Within r2SCAN + SOC, Cs$_3$Sb$_2$Sc [Ibam] is found to have a VB spin splitting of 0.00 meV, a spin-splitting parameter α of the valence band of 0.00 eV Å, a spin-orbit-induced spin splitting in the conduction band of 0.00 meV and a spin-splitting parameter α of the conduction band of 0.00 eV Å.

Within r²SCAN, InNb$_3$Ti$_4$ [P4/mmm] is found to have a mean Bader charge on titanium atoms of 0.82 e, a mean Bader charge on niobium atoms of -0.70 e and a mean Bader charge on indium atoms of -1.17 e.

CaIn$_6$Mg [P4/mmm] was studied in r²SCAN, where its bare Drude plasma energy equals 7.50 eV, its minimum unscreened plasma energy over polarizations equals 7.38 eV, its energy of the lowest plasmon mode equals 11.48 eV, its quasi-static Q$_{LSPR}$ (−ε$_1$/ε$_2$) at 633 nm equals 2.1, its solar-weighted absorptance of an optically thick sample equals 14 % and its light transmittance τ$_v$ of a 10 nm layer equals 20 %.

Within r²SCAN, O$_2$Si [C2/m] is found to have a ΔH$_f$ of -3.00 eV per atom. As measured, O2Si (phase not stated) has a formation enthalpy of -911 kJ/mol (298 K, crystalline).

Within r²SCAN, Au$_3$In$_3$Sb [R-3] is found to have a CIELAB lightness L* of 90, an a* (CIELAB colour) of 1, a CIELAB b* of 1 and a chroma (C*$_{ab}$) of 1.

Within r2SCAN+U, Mn2ZrF8 [I-4] is found to have an average volume per atom of 12.3 Å³ per atom.

Ge$_2$HfNi$_9$ [P4/mmm] was studied in r²SCAN, where its ΔH$_f$ equals -0.31 eV per atom.

Cu3PSe2S2 [Pmn21] was studied in r²SCAN, where its 3d orbital population per Cu atom (occupied states) equals 9.8, its centroid of the occupied Cu 3d PDOS (E$_{VBM}$ = 0) equals -2.28 eV, its 3p orbital population per P atom (occupied states) equals 2.9, its 4p orbital population per Se atom (occupied states) equals 4.6, its centroid of the occupied Se 4p PDOS (E$_{VBM}$ = 0) equals -3.98 eV and its 3p orbital population per S atom (occupied states) equals 4.7.

As$_2$Cs$_2$Se$_9$Sn [P2$_1$] was studied in r2SCAN+rVV10, where its average volume per atom equals 31.0 Å³ per atom. When As2Cs2Se9Sn (P21) is measured, the volume is 31.02 Å³/atom (296 K, diffraction).

Within r²SCAN, CaLa$_2$Mg [P4mm] is found to have a product of resistivity and electron mean free path along the least favourable axis of 22.7 ×10⁻¹⁶ Ω m².

Within r²SCAN, scheelite-type O$_4$RbRe is found to have a 4p orbital population per Rb atom (occupied states) of 6.0, a centroid of the occupied Rb 4p PDOS (E$_{VBM}$ = 0) of -7.38 eV, a 5d orbital population per Re atom (occupied states) of 3.9, a centroid of the occupied Re 5d PDOS (E$_{VBM}$ = 0) of -3.75 eV, a 2p orbital population per O atom (occupied states) of 4.7 and a centroid of the occupied O 2p PDOS (E$_{VBM}$ = 0) of -1.58 eV.

Within r2SCAN+rVV10, IrNiTe$_4$ [P2/m] is found to have a product of resistivity and electron mean free path along the least favourable axis of 40.8 ×10⁻¹⁶ Ω m².

Within r²SCAN, Gd$_2$Pt$_4$Si$_3$Zn [P-4m2] is found to have a 3d orbital population per Zn atom (occupied states) of 9.9, a zinc 3d band centre (filled states only, Fermi level at zero) of -7.57 eV, a 3p orbital population per Si atom (occupied states) of 3.0 and a silicon 3p band centre (filled states only, Fermi level at zero) of -4.12 eV.

AlGa$_{10}$Hf$_4$Zn [P4mm] was studied in r²SCAN, where its average Bader volume of Hf equals 15.0 Å3, its average Bader volume of Zn equals 15.2 Å3, its average Bader volume of Ga equals 17.6 Å3 and its average Bader volume of Al equals 14.3 Å3.

Within r²SCAN, InIrLa [P-62m] is found to have a plasma energy ħω_p of 3.09 eV, an RMS Fermi velocity of 3.08 ×10⁵ m/s, a bulk resistivity × electron mean free path of 17.9 ×10⁻¹⁶ Ω m², a lowest Drude plasma frequency of 2.69 eV, a largest principal plasma frequency of 3.75 eV and a ρ × λ (best axis) of 12.1 ×10⁻¹⁶ Ω m².

Within r²SCAN, InMgPd$_4$Sc$_2$ [P4/mmm] (remark: metallic, and in good metals electrons carry most of the heat) is found to have a bulk-to-shear modulus ratio of 3.15, a longitudinal speed of sound of 4.67 km s⁻¹, a v$_t$ of 2.21 km s⁻¹, an average speed of sound of 2.48 km s⁻¹, a θ$_{Debye}$ of 287 K and a lower limit of lattice thermal conductivity of 0.76 W/m-K.